Calculated properties

We ran r2SCAN+U+rVV10 shifted to the HSE06 gap on RbPbFeBr5 (space group No. 15) and found that its n∞ is 1.89, its electronic part of the relative permittivity (εel) is 3.56, its index of refraction n for 589 nm light is 1.95, its Δn(λ → ∞) is 0.038, its Δn(589 nm) is 0.042 and its Abbe number Vd is 18.

We ran HSE06 on frankdicksonite (BaF2) and found that its calculated VBM–CBM gap is 8.76 eV. As measured, it has a band gap of 10.5 eV.

When Cs2KCa2Cl7 (space group No. 139) is calculated with r2SCAN+SOC, the spin splitting ΔEVB is 0.00 meV, the VB spin-splitting coefficient α is 0.00 eV Å, the CB spin splitting is 0.00 meV and the conduction-band spin-splitting coefficient α is 0.00 eV Å.

When Hf3In (space group No. 221) is calculated with r2SCAN, the mean atomic volume is 21.5 Å³ per atom.